Calculations on monoclinic Ga2InSe4 (space group Pm) with r2SCAN+D3(BJ) yield a formation energy of -0.58 eV atom⁻¹.
With TM, we obtain for trigonal Hg3Mg3Se5Te (space group P3m1) a formation energy of -0.64 eV atom⁻¹.
Calculations on Pt2Au (space group Fd-3m) with r²SCAN yield a density of states N(E) averaged over approximately EF ± 0.2 eV of 0.508 states/eV per atom.
Calculations on tetragonal Al2PtRhFe2Ti2 (space group P-4m2) with PET-OMat-S (machine-learned potential) yield a C44 of 104.6 GPa, a VRH Poisson's ratio of 0.306, an aggregate compressional wave velocity VP of 5.923 km s⁻¹, a shear sound speed (polycrystalline) of 3.129 km s⁻¹ and a Debye characteristic temperature from elastic data of 437.1 K.
Calculations on C4H12Br4FeAs (space group F-43m) with SevenNet-l3i5+D3(BJ) (machine-learned potential) yield a bulk modulus B of 12 GPa.
With GGA-PBEsol, we obtain for LaAlGeN2O2 (space group P3m1) a formation energy of -1.23 eV atom⁻¹.
With r²SCAN, we obtain for Ga7N2P2Sb3 (space group R3m) a formation energy of -0.05 eV atom⁻¹.
Calculations on tetragonal Hf5As4 (space group I4/m) with GGA-PBEsol yield a volume of 21.9 Å3/atom.
With SevenNet-l3i5 (machine-learned potential), we obtain for tetragonal Na2O (space group I41/amd) a volume of 15.9 Å3/atom. Experimentally, Na2O (Fm-3m) has a volume of 14.25 Å³/atom (diffraction).
Calculations on monoclinic CrAsSe4 (space group C2/m) (spins up-up-down) with HSE yield a maximum spin magnetic moment on a single atom of 2.953 Bohr magnetons.
With r²SCAN, we obtain for rhombohedral WGa3Sc3O12 (space group R3) a hole effective mass mh* harmonically averaged over directions of 2.778 m_0.
Calculations on trigonal W2HfSe8 (space group P-3m1) with vdW-DF2 (remark: without LO-TO splitting) yield a highest-frequency Γ mode without LO–TO splitting of 311 cm⁻¹.
With DFT-LDA, we obtain for ScCr2Ge2 (space group I4/mmm) a net spin moment of 0.00 μB/atom.
Calculations on tetragonal HoSe (space group I4/mmm) (+2% uniaxial strain along [100]) with r²SCAN yield a net spin moment of 0.00 μB/atom.
With GGA-PBEsol, we obtain for trigonal In2Ga2As3Sb (space group P3m1) a formation energy of -0.17 eV atom⁻¹.
Calculations on orthorhombic NiTaGe (space group Pnma) with OFR2 yield a volume of 13.9 Å3/atom.